Relaxed structures from a DFT study of interstitial W in PbS (Fm-3m)

They can include metastable forms and reference structures, such as a clean host or a free molecule. Learned potentials proposed many of the starting structures, and made any amorphous part.

A periodic cell (Pb64S64W, charge +1, atomic moments summing to 2.3 μB), relaxed in r2SCAN+rVV10:
129
Lattice="-11.8838 0 11.8838 0 11.8838 11.8838 -11.8838 11.8838 0" pbc="T T T"
S -2.986 2.97 2.942
S -11.884 11.869 2.941
S -5.93 5.944 2.964
Pb -8.886 5.967 2.953
S -8.911 8.922 2.965
Pb -11.884 14.851 3.056
Pb -8.758 2.96 5.805
Pb -11.889 6.09 5.81
S -5.91 2.984 5.947
S -2.941 5.941 5.943
S -8.862 5.993 5.907
Pb -5.924 5.973 5.915
Pb -8.884 8.928 5.917
S -5.931 8.926 5.945
S -11.874 8.95 5.946
S -8.917 11.913 5.944
Pb -8.934 14.851 5.942
Pb -11.887 17.803 5.942
Pb -14.868 8.918 5.952
Pb -17.816 11.868 5.952
S -14.856 11.885 5.966
Pb -11.885 11.883 5.956
S -11.9 14.848 6.048
Pb -14.85 14.852 5.957
W -11.045 3.796 7.836
S -11.826 5.721 8.948
S -5.899 5.948 8.905
Pb -8.801 6.049 8.921
Pb -17.821 8.912 8.918
Pb -11.877 8.934 8.909
S -8.911 8.94 8.906
Pb -5.932 8.917 8.917
S -2.978 8.938 8.916
S -14.857 8.952 8.913
S -11.847 11.753 8.882
Pb -3.073 11.778 8.924
S -17.784 11.885 8.915
Pb -14.883 11.857 8.921
Pb -8.937 11.877 8.912
S -5.917 11.876 8.917
Pb -11.912 14.825 8.929
Pb -17.808 14.856 8.914
S -14.979 14.887 8.884
S -9.047 14.85 8.935
Pb -6.057 14.853 8.914
S -11.872 17.688 8.921
Pb -14.855 17.799 8.909
Pb -8.921 17.814 8.915
Pb -11.878 20.673 8.908
S -9.121 3.006 8.959
Pb -8.945 2.982 11.928
S -14.859 5.904 11.884
Pb -11.865 5.912 11.928
S -8.903 5.95 11.888
Pb -17.822 5.95 11.877
Pb -20.784 8.91 11.876
S -17.821 8.914 11.888
Pb -14.853 8.9 11.882
S -11.882 8.95 11.891
Pb -8.927 8.915 11.895
S -5.947 8.906 11.886
S -3.023 11.832 11.934
S -20.833 11.876 11.885
Pb -17.835 11.882 11.882
S -14.877 11.862 11.908
Pb -11.895 11.85 11.905
S -8.938 11.885 11.885
Pb -5.957 11.855 11.91
Pb -14.886 14.839 11.903
S -17.795 14.855 11.89
S -11.862 14.877 11.941
Pb -8.939 14.851 11.873
S -5.923 14.853 11.899
Pb -17.82 17.811 11.895
S -14.851 17.8 11.885
Pb -11.883 17.794 11.873
S -8.913 17.823 11.87
Pb -14.883 20.776 11.909
S -11.885 20.818 11.896
Pb -3.063 14.837 11.967
Pb -11.896 23.67 11.967
S -11.773 3.089 12.146
Pb -14.849 5.95 14.844
Pb -17.816 8.92 14.842
Pb -11.888 8.903 14.841
Pb -20.786 11.887 14.847
S -11.882 11.879 14.816
Pb -8.926 11.865 14.844
Pb -17.835 14.85 14.845
Pb -11.891 14.846 14.785
S -14.861 14.857 14.821
Pb -5.931 14.853 14.841
Pb -14.87 17.811 14.844
S -11.872 17.822 14.84
Pb -11.885 20.804 14.839
S -11.877 5.949 14.877
S -14.854 8.913 14.854
S -8.912 8.916 14.856
S -17.824 11.884 14.855
Pb -14.855 11.88 14.861
S -5.947 11.884 14.863
S -20.792 14.859 14.893
S -8.92 14.864 14.852
Pb -20.794 17.825 14.861
S -17.819 17.826 14.855
Pb -17.827 20.791 14.855
S -14.853 20.79 14.86
Pb -14.882 23.738 14.864
Pb -14.856 8.904 17.813
S -11.882 8.87 17.823
Pb -11.875 11.769 17.839
Pb -17.832 11.881 17.813
S -8.913 11.916 17.82
S -11.995 14.749 17.837
S -17.877 14.857 17.822
Pb -14.969 14.856 17.843
S -20.775 17.849 17.829
Pb -17.837 17.833 17.821
S -14.823 17.826 17.822
Pb -20.788 20.782 17.823
S -17.822 20.801 17.829
S -14.862 11.879 17.871
S -11.748 11.569 20.678
S -15.159 14.986 20.686
S -17.82 17.841 20.798
Pb -14.9 17.803 20.77
S -20.786 20.781 20.799
Pb -20.816 23.715 20.771
Pb -12.575 14.153 21.437

A periodic cell (Pb64S64W, charge +3, atomic moments summing to 2.3 μB), relaxed in r2SCAN+rVV10:
129
Lattice="-11.8838 0 11.8838 0 11.8838 11.8838 -11.8838 11.8838 0" pbc="T T T"
Pb -5.942 5.937 0.007
Pb -8.926 8.917 0.1
S -5.939 5.932 2.873
S -2.968 2.96 2.959
Pb -0.002 2.967 2.964
Pb -8.918 5.933 3.003
Pb -2.961 5.914 2.95
S -8.917 8.909 2.987
Pb -5.942 8.908 3
S -11.887 11.878 2.964
Pb -8.933 11.9 2.966
S -5.943 2.877 5.934
Pb -8.915 3.002 5.93
Pb -2.96 2.95 5.911
Pb -11.86 5.938 5.932
Pb -5.931 5.923 5.922
S -2.88 5.933 5.93
Pb -0.018 5.936 5.931
S -11.929 8.903 5.938
Pb -8.922 8.919 5.934
Pb -3.01 8.908 5.931
S -14.859 11.868 5.939
Pb -11.902 11.891 5.917
S -8.908 11.916 5.936
Pb -5.948 11.855 5.935
Pb -8.892 14.828 5.94
S -11.875 14.855 5.938
S -8.833 5.954 5.95
S -5.967 8.836 5.961
S -5.958 5.955 8.827
Pb -8.925 0.104 8.914
S -8.915 2.992 8.906
Pb -5.941 3.002 8.904
Pb -14.83 5.945 8.883
S -11.919 5.939 8.904
Pb -8.924 5.936 8.915
Pb -3.013 5.933 8.907
S -14.792 8.912 8.914
Pb -11.854 8.914 8.911
S -8.904 8.907 8.9
Pb -5.943 8.919 8.913
S -2.991 8.909 8.908
Pb -0.108 8.917 8.915
Pb -8.919 11.842 8.91
S -17.821 11.933 8.911
Pb -14.801 11.943 8.903
S -11.879 11.873 8.901
S -5.946 11.917 8.899
Pb -2.976 11.899 8.921
Pb -11.954 14.791 8.903
S -8.921 14.801 8.913
Pb -5.951 14.829 8.882
S -14.862 14.854 8.899
S -11.937 17.811 8.918
Pb -17.523 9.184 9.185
Pb -9.198 17.516 9.189
Pb -8.922 8.913 11.844
S -11.887 2.967 11.876
Pb -8.933 2.969 11.896
S -14.865 5.94 11.864
Pb -11.898 5.919 11.889
S -8.912 5.939 11.911
Pb -5.943 5.938 11.85
S -17.823 8.914 11.939
Pb -14.804 8.905 11.944
S -11.882 8.903 11.873
S -5.947 8.903 11.924
Pb -2.978 8.924 11.897
S -20.797 11.868 11.867
Pb -17.833 11.938 11.939
S -14.856 11.878 11.877
Pb -11.901 11.893 11.889
S -8.911 11.873 11.87
Pb -5.928 11.89 11.891
S -2.975 11.878 11.876
Pb -0.008 11.884 11.88
S -17.834 14.849 11.867
Pb -14.852 14.843 11.889
S -11.888 14.848 11.877
Pb -8.915 14.792 11.944
S -5.948 14.854 11.866
Pb -2.976 14.851 11.874
S -14.859 17.825 11.864
Pb -11.948 17.823 11.938
S -8.925 17.811 11.928
S -11.878 20.79 11.869
S -17.812 17.806 14.716
Pb -8.894 5.944 14.822
Pb -11.954 8.905 14.795
S -8.923 8.914 14.789
Pb -5.951 8.887 14.823
S -17.833 11.868 14.847
Pb -14.854 11.891 14.842
S -11.888 11.878 14.845
Pb -8.914 11.943 14.791
Pb -17.828 14.805 14.801
S -14.854 14.844 14.844
Pb -11.901 14.843 14.84
Pb -5.922 14.834 14.832
Pb -14.813 17.819 14.802
S -11.871 5.94 14.858
S -14.865 8.898 14.856
S -5.949 11.866 14.851
Pb -2.978 11.877 14.85
S -20.789 14.857 14.855
S -8.908 14.855 14.855
S -11.873 17.824 14.85
S -14.864 20.78 14.855
Pb -11.909 20.807 14.851
Pb -9.194 9.183 17.517
Pb -17.602 17.598 17.593
S -11.945 8.914 17.814
S -14.856 11.869 17.823
Pb -11.951 11.939 17.821
S -8.92 11.93 17.811
Pb -5.949 11.888 17.821
S -17.816 14.725 17.807
Pb -14.811 14.804 17.817
S -11.876 14.849 17.823
S -14.723 17.807 17.805
Pb -14.83 20.769 17.826
S -20.55 17.947 17.942
S -17.966 20.549 17.961
W -19.526 19.504 19.518
S -17.951 17.949 20.546
S -11.876 11.868 20.787
S -14.864 14.856 20.78
Pb -11.908 14.853 20.805
S -20.839 20.848 20.837

A periodic cell (Pb64S64W, charge +5, atomic moments summing to 0.8 μB), relaxed in r2SCAN+rVV10:
129
Lattice="-11.8838 0 11.8838 0 11.8838 11.8838 -11.8838 11.8838 0" pbc="T T T"
Pb -5.93 5.952 0.125
Pb -8.921 8.929 0.09
S -5.933 5.949 2.945
S -8.92 8.93 2.908
Pb -2.969 0.014 2.97
Pb -5.919 2.959 2.96
S -2.972 2.983 2.972
Pb -0.005 2.973 2.966
Pb -8.931 5.941 3.013
Pb -11.904 8.951 2.952
S -11.886 11.896 2.969
Pb -5.948 0.101 5.945
S -5.944 2.93 5.943
Pb -8.923 3.025 5.931
Pb -2.958 2.959 5.919
Pb -11.843 5.941 5.924
Pb -5.94 5.951 5.941
S -2.942 5.951 5.934
Pb -0.122 5.955 5.929
Pb -14.769 8.928 5.933
S -11.95 8.928 5.935
Pb -8.918 8.94 5.938
S -14.869 11.883 5.949
Pb -11.907 11.912 5.916
Pb -5.934 11.861 5.934
S -8.919 11.953 5.935
Pb -8.922 14.778 5.931
S -11.876 14.882 5.944
S -8.885 6.017 5.967
S -5.993 8.887 5.99
Pb -8.906 0.102 8.909
S -8.911 2.93 8.912
Pb -11.896 2.959 8.936
Pb -5.93 3.025 8.924
Pb -3.011 5.941 8.931
Pb -14.733 5.955 8.926
S -11.912 5.95 8.921
Pb -8.914 5.952 8.914
S -5.969 6.018 8.888
S -14.758 8.941 8.927
Pb -11.85 8.945 8.922
S -8.863 8.887 8.864
Pb -5.937 8.94 8.917
S -2.905 8.928 8.92
Pb -0.086 8.927 8.921
S -11.866 11.883 8.906
Pb -8.921 11.861 8.92
S -17.803 12.021 8.936
Pb -14.778 11.968 8.914
S -5.935 11.953 8.92
Pb -11.955 14.791 8.912
S -8.93 14.788 8.93
Pb -5.932 14.778 8.925
S -14.863 14.883 8.909
S -11.955 17.816 8.936
Pb -17.494 9.281 9.247
Pb -9.258 17.5 9.258
Pb -5.923 5.94 11.842
Pb -8.923 8.945 11.847
Pb -11.885 0.014 11.886
Pb -14.849 2.973 11.889
S -11.882 2.983 11.883
Pb -8.935 2.96 11.895
Pb -11.899 5.929 11.899
S -8.921 5.95 11.91
S -14.876 5.958 11.863
S -11.87 8.917 11.871
S -5.934 8.929 11.946
Pb -2.951 8.951 11.902
S -20.789 11.881 11.869
S -14.853 11.896 11.886
Pb -11.898 11.911 11.898
S -8.905 11.883 11.866
Pb -5.915 11.912 11.905
S -2.968 11.895 11.886
Pb -14.838 14.848 11.9
S -17.829 14.884 11.875
S -11.884 14.865 11.884
S -5.944 14.884 11.876
S -14.872 17.842 11.867
S -11.87 20.801 11.871
S -17.812 8.942 11.978
Pb -14.784 8.931 11.955
Pb -17.823 11.969 11.96
Pb -8.914 14.791 11.955
Pb -11.957 17.831 11.957
S -8.936 17.816 11.952
Pb -8.924 5.952 14.73
Pb -14.838 5.929 14.84
Pb -11.954 8.931 14.784
S -8.927 8.942 14.76
Pb -5.933 8.929 14.765
Pb -20.823 11.912 14.834
Pb -14.839 11.911 14.84
Pb -8.915 11.97 14.777
Pb -17.824 14.791 14.784
Pb -11.9 14.848 14.839
S -17.802 17.815 14.787
Pb -14.78 17.831 14.782
S -11.862 5.958 14.876
Pb -17.815 8.945 14.891
S -14.868 8.918 14.868
S -17.832 11.882 14.873
S -11.885 11.896 14.853
S -5.949 11.881 14.87
S -20.794 14.883 14.862
S -14.854 14.866 14.855
S -8.909 14.884 14.863
S -11.866 17.843 14.872
S -14.868 20.801 14.867
Pb -9.244 9.281 17.491
Pb -17.479 17.5 17.481
Pb -14.888 8.944 17.816
S -11.981 8.941 17.812
S -14.871 11.883 17.833
Pb -11.96 11.968 17.825
S -8.935 12.021 17.803
S -17.808 14.787 17.808
Pb -14.783 14.791 17.826
S -11.875 14.882 17.83
S -14.783 17.816 17.803
S -20.68 18.039 17.934
S -18.023 20.597 18.01
W -19.311 19.213 19.312
S -20.6 20.597 20.612
S -17.941 18.039 20.689
Pb -14.832 11.912 20.823
S -11.868 11.882 20.79
S -14.862 14.882 20.795

A periodic cell (Pb64S64W), relaxed in r2SCAN+rVV10:
129
Lattice="-11.8838 0 11.8838 0 11.8838 11.8838 -11.8838 11.8838 0" pbc="T T T"
S -2.977 2.969 2.936
S -5.921 5.947 2.938
S -8.906 8.926 2.943
S -11.887 11.879 2.924
Pb -11.885 14.857 3.071
Pb -8.812 3.025 5.83
Pb -11.833 6.03 5.835
Pb -5.938 0.001 5.94
S -5.891 2.996 5.925
S -2.932 5.948 5.931
S -8.85 5.983 5.87
Pb -5.893 5.974 5.903
Pb -14.847 8.916 5.942
S -5.923 8.929 5.925
S -11.86 8.974 5.917
Pb -8.878 8.963 5.9
Pb -11.882 11.886 5.948
S -8.901 11.905 5.921
Pb -8.929 14.87 5.948
Pb -11.865 17.809 5.948
S -14.85 11.89 5.959
Pb -14.849 14.857 5.955
S -11.874 14.881 6.053
W -10.99 3.836 8.023
S -9.016 2.985 8.917
Pb -5.911 2.985 8.887
S -11.896 5.784 8.921
S -5.884 5.942 8.874
Pb -8.825 6.042 8.854
Pb -17.811 8.925 8.896
Pb -11.853 8.918 8.874
Pb -5.928 8.927 8.896
S -2.971 8.937 8.903
S -14.845 8.95 8.893
S -8.896 8.994 8.883
S -11.849 11.779 8.866
Pb -3.027 11.808 8.937
S -17.785 11.893 8.893
Pb -14.871 11.86 8.909
Pb -8.93 11.888 8.901
S -5.905 11.883 8.903
Pb -11.897 14.818 8.914
S -14.946 14.887 8.877
S -9.039 14.89 8.9
Pb -6.053 14.858 8.902
S -11.87 17.66 8.89
Pb -14.848 17.8 8.901
Pb -8.931 17.809 8.885
Pb -11.871 20.666 8.893
S -8.912 5.95 11.843
S -8.916 17.827 11.839
S -14.863 5.9 11.878
Pb -11.876 5.907 11.945
Pb -5.944 5.93 11.869
S -17.816 8.92 11.87
Pb -14.843 8.905 11.862
S -11.873 8.938 11.867
Pb -8.925 8.914 11.866
S -5.941 8.912 11.869
S -3.033 11.824 11.935
S -20.849 11.881 11.871
Pb -17.842 11.893 11.863
S -14.889 11.861 11.901
Pb -11.896 11.859 11.889
S -8.939 11.888 11.87
Pb -5.965 11.865 11.892
Pb -14.882 14.847 11.897
Pb -3.039 14.822 11.937
Pb -20.834 14.865 11.937
S -17.802 14.864 11.868
Pb -8.943 14.857 11.871
S -5.921 14.856 11.88
S -14.86 17.802 11.879
Pb -11.884 17.797 11.866
Pb -14.876 20.772 11.895
S -11.884 20.816 11.877
Pb -11.92 23.688 11.932
S -11.867 14.881 11.97
S -11.778 3.087 12.19
Pb -8.902 5.948 14.83
Pb -14.844 5.951 14.837
Pb -17.808 8.93 14.828
S -14.85 8.919 14.834
Pb -11.88 8.918 14.832
S -8.903 8.923 14.834
Pb -5.938 8.918 14.841
Pb -20.79 11.893 14.835
S -17.82 11.886 14.836
S -11.877 11.881 14.806
Pb -8.924 11.883 14.842
S -5.946 11.892 14.845
Pb -17.828 14.855 14.84
S -14.858 14.86 14.816
Pb -11.872 14.865 14.82
S -8.908 14.876 14.794
Pb -5.926 14.859 14.828
S -17.81 17.835 14.828
Pb -14.853 17.812 14.843
S -11.855 17.824 14.786
Pb -8.885 17.852 14.796
S -14.85 20.793 14.843
Pb -11.881 20.81 14.831
S -11.87 5.952 14.862
Pb -14.849 11.888 14.855
S -20.782 14.857 14.862
Pb -14.877 23.745 14.868
Pb -14.84 8.923 17.806
S -11.879 8.904 17.786
Pb -8.897 8.92 17.802
Pb -11.871 11.82 17.841
Pb -17.814 11.894 17.809
S -8.899 11.897 17.799
S -17.839 14.859 17.798
S -20.766 17.831 17.786
Pb -17.811 17.834 17.803
S -14.817 17.835 17.814
S -17.814 20.808 17.805
S -14.85 11.887 17.865
Pb -14.916 14.867 17.851
S -11.9 14.858 17.938
S -11.769 11.535 20.668
S -15.177 14.979 20.675
S -17.841 17.845 20.773
Pb -14.923 17.792 20.773
S -20.765 20.798 20.785
Pb -20.822 23.706 20.77
Pb -12.539 14.186 21.438
Pb -17.823 17.833 23.745
Pb -20.788 20.801 23.744

A periodic cell (Pb27S27W), relaxed in r2SCAN+rVV10 with forces of up to 0.13 eV/Å left:
55
Lattice="8.9129 0 -8.9129 0 8.9129 -8.9129 8.9129 8.9129 0" pbc="T T T"
Pb 8.926 8.862 -17.707
S 14.702 14.834 -15.003
S 8.792 8.835 -14.868
S 11.723 11.837 -14.898
Pb 11.857 8.864 -14.83
Pb 8.875 11.874 -14.712
W 17.117 13.096 -12.578
S 5.921 8.845 -11.995
S 15.201 11.882 -12.049
S 11.748 14.894 -11.966
Pb 14.674 14.867 -11.955
Pb 3.079 8.863 -11.865
S 11.848 8.859 -11.943
Pb 6.083 11.876 -11.919
Pb 8.919 14.806 -11.863
S 8.987 6.102 -11.794
Pb 9.015 9.043 -11.773
Pb 11.979 11.894 -11.847
S 9.176 11.836 -11.613
S 5.888 11.841 -9.066
S 11.791 5.839 -8.997
S 5.861 5.927 -9.025
Pb 14.795 5.945 -8.964
S 14.786 8.863 -9.01
S 11.801 11.795 -8.987
S 8.818 14.889 -9.036
S 2.929 8.8 -8.948
Pb 5.963 8.866 -8.934
S 8.842 8.857 -8.94
Pb 11.87 8.851 -8.917
Pb 14.802 11.892 -8.919
Pb 11.876 14.839 -8.914
Pb 8.853 5.878 -8.79
Pb 3.033 11.842 -8.84
Pb 8.944 11.894 -8.809
S 8.66 2.955 -8.502
S 5.77 2.937 -6.104
Pb 5.808 11.864 -6.071
Pb 8.839 14.861 -6.11
S 2.854 5.924 -6.009
Pb 5.883 5.941 -5.995
S 8.783 5.947 -5.974
Pb 11.825 5.943 -5.995
S 5.837 8.868 -6.042
S 11.78 8.86 -6
Pb 14.805 8.903 -5.987
Pb 11.872 11.893 -5.993
Pb 8.885 8.875 -5.847
S 8.739 11.876 -5.58
S 3.376 2.959 -3.22
S 5.894 5.952 -3.095
S 8.818 8.689 -3.057
Pb 3.081 5.875 -3.023
Pb 6.029 8.877 -2.993
Pb 0.751 2.464 -2.215

A periodic cell (Pb27S27W), relaxed in r2SCAN+rVV10 with forces of up to 0.13 eV/Å left:
55
Lattice="8.9129 0 -8.9129 0 8.9129 -8.9129 8.9129 8.9129 0" pbc="T T T"
Pb 8.927 8.914 -17.783
S 8.966 8.847 -14.811
Pb 5.985 8.917 -14.833
Pb 8.934 11.855 -14.835
S 11.939 11.874 -14.821
Pb 14.835 11.854 -14.842
S 14.971 14.818 -14.741
S 6.063 9.018 -12.034
S 11.788 9.225 -12.004
Pb 11.816 12.128 -11.957
S 11.727 14.917 -12.039
S 14.858 11.941 -11.871
Pb 17.785 11.893 -11.88
Pb 14.764 14.88 -11.867
Pb 3.049 8.921 -11.817
Pb 8.828 8.885 -11.846
S 8.956 11.872 -11.834
S 8.609 5.94 -11.674
W 12.803 7.588 -10.971
S 12.041 5.99 -9.159
S 14.559 8.471 -9.191
Pb 11.886 3.043 -8.956
Pb 11.906 14.875 -9.003
S 8.929 2.929 -8.865
Pb 8.939 5.928 -8.867
Pb 5.961 8.858 -8.886
S 8.771 8.882 -8.885
S 5.946 11.647 -8.903
Pb 14.855 11.845 -8.908
Pb 8.926 11.85 -8.938
S 11.896 11.929 -8.913
S 6.056 5.681 -8.803
S 2.807 9.011 -8.803
Pb 6.068 14.64 -8.792
S 9.031 14.808 -8.81
Pb 11.752 9.012 -8.67
S 3.192 5.945 -6.251
S 5.992 8.893 -6.057
Pb 11.913 6.003 -6.032
Pb 3.012 8.885 -6.038
Pb 11.894 11.896 -5.991
S 5.998 2.937 -5.924
Pb 5.99 5.931 -5.913
S 9.015 5.891 -5.854
Pb 8.981 8.889 -5.882
S 8.947 11.798 -5.913
Pb 8.943 14.787 -5.916
S 11.94 8.962 -5.671
Pb 2.465 5.647 -3.492
Pb 6.196 9.02 -3.075
Pb 5.906 3.044 -2.969
Pb 8.833 6 -2.956
S 3.038 2.967 -2.906
S 9.191 8.955 -2.938
S 5.71 5.997 -2.812

A periodic cell (Pb27S27W, charge +3, atomic moments summing to 2.2 μB), relaxed in r2SCAN+rVV10:
55
Lattice="8.9129 0 -8.9129 0 8.9129 -8.9129 8.9129 8.9129 0" pbc="T T T"
Pb 8.942 8.935 -17.791
Pb 14.857 14.871 -17.804
S 11.814 11.888 -14.912
Pb 11.913 14.874 -14.857
Pb 14.863 17.778 -14.851
S 8.908 9.029 -14.849
Pb 8.917 11.926 -14.796
S 15.106 14.518 -14.614
W 16.606 13.122 -13.108
S 8.845 5.833 -11.942
Pb 3.016 8.929 -11.862
S 11.895 8.915 -11.877
S 5.954 9.034 -11.897
Pb 6.011 11.927 -11.884
S 14.988 11.967 -11.941
Pb 8.944 14.864 -11.862
S 11.829 14.87 -11.871
Pb 8.962 8.964 -11.838
S 9.018 11.827 -11.789
Pb 11.894 11.886 -11.847
Pb 5.697 6.244 -11.688
S 5.889 11.889 -8.987
S 8.937 14.874 -8.969
Pb 3.012 5.936 -8.889
S 11.901 5.925 -8.899
S 2.985 8.902 -8.902
Pb 5.977 8.902 -8.885
S 8.926 8.91 -8.907
Pb 11.914 8.912 -8.887
S 14.883 8.908 -8.929
Pb 2.986 11.863 -8.906
Pb 8.954 11.881 -8.912
S 11.856 11.889 -8.946
Pb 5.962 2.948 -8.847
S 5.965 5.942 -8.846
Pb 8.96 5.968 -8.821
S 8.821 2.997 -8.709
Pb 0.205 6.239 -6.187
Pb 5.67 11.659 -6.223
S 5.895 2.791 -5.99
S 9.014 6.034 -5.954
S 5.941 8.76 -5.952
Pb 3.042 2.944 -5.93
S 3.049 5.937 -5.931
Pb 5.956 5.927 -5.937
Pb 3.009 8.899 -5.918
Pb 8.948 8.9 -5.913
S 11.875 8.905 -5.919
S 8.86 11.96 -5.815
S 3.182 2.995 -3.07
S 8.912 8.826 -2.98
Pb 3.067 5.972 -2.931
S 5.931 6.038 -2.88
Pb 5.98 8.905 -2.945
Pb 0.463 2.636 -2.513

A periodic cell (Pb64S64W, charge +3, atomic moments summing to 2.3 μB), relaxed in r2SCAN+rVV10:
129
Lattice="-11.8838 0 11.8838 0 11.8838 11.8838 -11.8838 11.8838 0" pbc="T T T"
S -2.975 2.957 2.968
S -5.943 5.944 2.976
Pb -2.966 5.933 2.975
Pb -8.904 5.982 3.032
S -8.905 8.914 2.971
Pb -5.923 8.895 2.992
Pb -14.794 11.88 3.032
S -11.901 11.881 2.965
Pb -11.884 14.866 2.989
Pb -5.947 2.958 3.059
S -5.927 2.971 5.938
Pb -5.923 5.944 5.942
S -2.966 5.935 5.943
S -11.881 8.902 5.944
Pb -8.905 8.85 5.901
S -5.942 8.918 5.935
Pb -2.968 8.907 5.947
S -14.863 11.88 5.925
Pb -11.944 11.875 5.884
S -8.932 11.862 5.867
Pb -8.912 14.848 5.939
Pb -14.838 14.865 5.943
Pb -11.883 17.818 5.943
Pb -8.912 2.97 5.972
S -8.906 5.925 5.954
Pb -17.823 11.877 6.009
S -11.867 14.839 5.96
Pb -9.196 11.676 8.633
Pb -11.855 2.972 8.915
S -11.874 5.925 8.92
Pb -8.917 5.91 8.914
S -5.936 5.94 8.918
Pb -14.795 5.98 8.924
Pb -11.928 8.849 8.923
S -8.916 8.85 8.91
Pb -5.94 8.821 8.927
Pb -17.824 8.936 8.925
S -14.858 8.91 8.922
S -2.971 8.914 8.927
Pb -14.885 11.875 8.918
S -11.963 11.859 8.894
Pb -17.813 14.848 8.924
S -14.778 14.846 8.917
Pb -11.889 14.847 8.915
Pb -14.837 17.824 8.903
S -11.875 17.802 8.921
Pb -8.911 17.823 8.916
Pb -11.885 20.771 8.899
S -8.867 2.923 8.96
S -17.858 11.898 8.997
S -6.009 11.924 9.051
S -8.672 14.627 9.156
W -7.192 13.136 10.64
S -8.779 11.924 11.824
S -2.797 11.913 11.837
S -5.997 14.732 11.833
Pb -14.769 2.957 11.88
S -11.89 2.968 11.9
S -14.852 5.943 11.883
Pb -11.887 5.943 11.904
S -8.909 5.94 11.893
Pb -17.823 5.992 11.888
S -5.979 8.749 11.851
Pb -8.903 8.82 11.886
Pb -20.786 8.937 11.889
S -17.837 8.853 11.874
Pb -14.836 8.892 11.903
S -11.894 8.916 11.886
Pb -23.703 11.874 11.891
S -20.715 11.899 11.855
Pb -17.8 11.858 11.913
S -14.784 11.89 11.862
Pb -11.936 11.88 11.884
Pb -20.788 14.848 11.898
S -17.844 14.778 11.869
Pb -14.88 14.847 11.884
S -11.956 14.867 11.91
Pb -17.819 17.763 11.892
S -14.849 17.83 11.883
Pb -11.939 17.882 11.891
S -8.919 17.884 11.898
Pb -14.788 20.728 11.887
S -11.894 20.797 11.882
Pb -9.192 15.125 12.1
Pb -5.529 11.478 12.299
Pb -20.792 11.877 14.827
S -11.898 11.88 14.844
Pb -17.826 14.847 14.833
S -14.862 14.846 14.849
S -11.883 5.936 14.861
S -14.847 8.904 14.863
Pb -11.879 8.907 14.86
S -8.899 8.917 14.853
S -17.848 11.893 14.928
Pb -14.837 11.862 14.876
Pb -8.899 11.889 14.935
S -20.793 14.849 14.933
Pb -11.93 14.844 14.916
S -8.926 14.862 14.93
Pb -20.809 17.824 14.874
S -17.828 17.831 14.863
Pb -14.838 17.823 14.872
S -11.884 17.82 14.861
Pb -17.824 20.731 14.925
S -14.845 20.786 14.866
Pb -11.883 20.776 14.871
S -5.989 11.914 15.031
S -11.882 8.902 17.83
Pb -17.826 11.882 17.775
S -14.864 11.88 17.813
Pb -11.893 11.857 17.818
S -8.921 11.87 17.813
Pb -14.794 14.844 17.78
S -11.864 14.84 17.846
S -17.801 14.87 17.757
S -20.789 17.805 17.836
S -14.85 17.82 17.827
Pb -11.887 17.824 17.824
Pb -17.82 17.884 17.774
Pb -20.811 20.773 17.826
S -17.826 20.8 17.817
Pb -14.838 20.775 17.828
Pb -17.612 15.124 20.521
Pb -14.778 11.885 20.811
S -11.902 11.866 20.79
S -14.782 14.858 20.784
S -17.812 17.883 20.792
S -20.794 20.72 20.802
Pb -20.793 23.746 20.801

A periodic cell (Pb27S27W, charge +6), relaxed in HSE06:
55
Lattice="8.9129 0 -8.9129 0 8.9129 -8.9129 8.9129 8.9129 0" pbc="T T T"
S 8.894 8.912 -14.847
S 12.076 12.127 -14.668
S 14.641 14.674 -14.648
W 13.37 13.366 -13.369
S 14.669 12.132 -12.066
S 12.1 14.674 -12.091
S 9.021 5.937 -11.895
Pb 11.866 5.948 -11.863
S 11.899 8.787 -11.898
Pb 8.929 8.908 -11.878
S 5.957 9.048 -11.868
S 8.853 11.897 -11.88
Pb 5.984 11.865 -11.841
Pb 6.315 6.334 -11.514
Pb 11.543 11.497 -11.548
S 11.899 5.933 -9.014
S 5.945 11.898 -8.971
S 8.912 2.953 -8.914
Pb 8.915 5.944 -8.912
S 2.98 8.91 -8.934
Pb 5.947 8.908 -8.898
S 8.911 8.876 -8.916
Pb 11.883 8.905 -8.928
S 14.843 8.915 -8.893
Pb 8.912 11.881 -8.914
S 11.88 11.891 -8.858
S 8.915 14.823 -8.912
Pb 8.914 17.818 -8.912
Pb 5.988 2.92 -8.817
S 5.931 5.935 -8.81
Pb 2.933 5.974 -8.849
Pb 11.513 6.327 -6.311
Pb 6.281 11.496 -6.282
Pb 5.965 0.052 -5.963
S 6.003 2.861 -6.004
Pb 8.812 2.918 -5.99
Pb 5.962 5.948 -5.963
Pb 0.063 5.976 -5.979
S 2.861 6.057 -6.047
Pb 2.92 8.834 -5.992
S 11.867 9.038 -5.96
Pb 11.84 11.857 -5.987
S 8.807 5.936 -5.928
S 5.929 8.787 -5.926
Pb 8.898 8.905 -5.945
S 8.971 11.891 -5.947
S 8.932 8.916 -2.983
Pb 2.951 0.052 -2.949
Pb 0.096 2.921 -2.927
S 2.906 2.861 -2.913
Pb 8.849 5.979 -2.935
S 6.054 6.067 -2.866
Pb 5.991 8.842 -2.924
Pb 2.922 2.917 -0.102
Pb 5.979 5.978 -0.067
